Computed values

Calculations on triclinic MnAgPO$_{4}$ [P$\bar{1}$] with PBE+U yield a maximum spin magnetic moment on a single atom of 4.663 Bohr magnetons.

Calculations on a neutral Sn vacancy in trigonal SnSi$_{5}$C$_{6}$ [P3m1] (48-atom cell) with vdW-DF (remark: doubtful: the moment doesn't fit the electron count, so bands are partly filled on this k-mesh) yield a total magnetic moment per cell of 1.112 Bohr magnetons and a maximum spin magnetic moment on a single atom of 0.538 Bohr magnetons.

Calculations on a (11$\bar{2}$0) slab of rhombohedral ZnCdSSe [R3m] (8.2 Å film) with Stillinger-Weber (force field) yield a surface energy σ of 0.86 J/m2.

With PBEsol, we obtain for a neutral In vacancy in rhombohedral AlInSc$_{2}$O$_{6}$ [R3] (40-atom cell) a total magnetic moment per cell of 3 Bohr magnetons and a maximum spin magnetic moment on a single atom of 0.317 Bohr magnetons.

With r2SCAN, we obtain for a neutral S vacancy (site 2 of 2) in orthorhombic Hg$_{2}$Zn$_{2}$S$_{3}$Se [Pmm2] (32-atom cell) a theoretical largest spacing between adjacent energy levels near the Fermi level of 1.386 eV and a theoretical energy separation between the highest filled and lowest empty states of 1.386 eV.

Measurements on PtP2 (Pa-3) find a volume of 15.40 Å³/atom (diffraction). With PBEsol, we obtain for pyrite-type PtP$_{2}$ a volume per atom of 15.4 Å^3/atom.

With HSE06@PBE, we obtain for the (010) surface of wolframite InTaO4 [P2/c] (11.6 Å film) a theoretical bandgap energy of 4.80 eV.

With HSEsol, we obtain for a neutral N vacancy (site 1 of 5) in monoclinic Al$_{2}$B$_{3}$N$_{5}$ [Cm] (30-atom cell) (remark: doubtful) a total magnetic moment per cell of 0.000 Bohr magnetons and a maximum spin magnetic moment on a single atom of 0.000 Bohr magnetons.

With PBE+U, we obtain for tetragonal TiZr$_{2}$HfO$_{8}$ [I$\bar{4}$] (remark: doubtful: it includes the strain energy of another functional's geometry) a mixing enthalpy with respect to I41/a HfZrO$_{4}$ and I41/a ZrTiO$_{4}$ of 0.340 meV/atom.

Calculations on the (010) surface of Pd2GeSi [Pmc21] (12.5 Å film) with r2SCAN yield a surface energy σ of 1.62 J/m2.

Calculations on a 2D slab of Ge$_{2}$TeSe with r2SCAN yield a directional harmonic mean hole mass ⟨1/m$_{h}$*⟩⁻¹ of 0.199 m_0.

With revPBE+D3(BJ), we obtain for a (11$\bar{2}$0) slab of trigonal In$_{2}$PSb [P3m1] (4.4 Å film) an E$_{vac}$ − E$_{CBM}$ of 3.28 eV.

Calculations on HfTi2MoN2 [C2] with r2SCAN yield a lattice parameter along the a axis of 6.034 Å, a unit-cell edge length b of 8.650 Å, a cell parameter along the c axis of 4.398 Å, a theoretical density of 8.409 g/cm³, a nearest-neighbor distance averaged over all atoms of 2.053 Å and an average distance d$_{avg}$ from Ti to the 3 nearest atoms of 2.050 Å.

With RPBE+D3, we obtain for a neutral Cd vacancy in a sheet of BiCdO$_{2}$Cl (20-atom cell) (remark: doubtful) an E$_{vac}$ − E$_{CBM}$ of 5.47 eV.

With r2SCAN, we obtain for a (100) slab of monoclinic NbTa$_{2}$C$_{3}$ [C2/m] (20.0 Å film) an average DOS within approximately ±0.2 eV of the Fermi level of 0.266 states/eV per atom.

Calculations on a (100) slab of perovskite RuCaO$_{3}$ (8.3 Å film) with r2SCAN yield a WF of 4.35 eV.

With HSE06, we obtain for a 2D slab of ScSb$_{2}$Se$_{4}$Br a theoretical bandgap energy of 1.55 eV.

Calculations on the (100) surface of ScAg2 [I4/mmm] (5.4 Å film) with PBE yield a surface energy σ of 1.37 J/m2.

Experimentally, Pd (fcc, Fm-3m) has a mean surface energy of 2.1 J/m². Calculations on a (0001) slab of hcp Pd (11.4 Å film) with PBEsol yield a surface energy σ of 1.60 J/m2.

With LDA, we obtain for a sheet of BiSbTe3 [P2/m] (2 layers) a valence band maximum below the vacuum level of 5.06 eV.

In the lab, GaTe (C2/m) shows a formation enthalpy of -78 kJ/mol (298 K, calorimetry). Calculations on tetragonal GaTe [I4/mcm] with LDA yield an E$_{f}$ of -0.21 eV per atom.

With PBEsol, we obtain for a (010) slab of orthorhombic Au$_{2}$S$_{3}$ [Fdd2] (7.1 Å film) a film thickness (nucleus to nucleus) of 6.627 Å.

With HSE06@PBE, we obtain for the (11-20) surface of MgCdTe2 [R3m] (7.0 Å film) a theoretical bandgap energy of 2.52 eV.

Calculations on triclinic ZnCd$_{2}$S$_{2}$Te [P1] with HSE06@PBE yield a theoretical bandgap energy of 1.56 eV.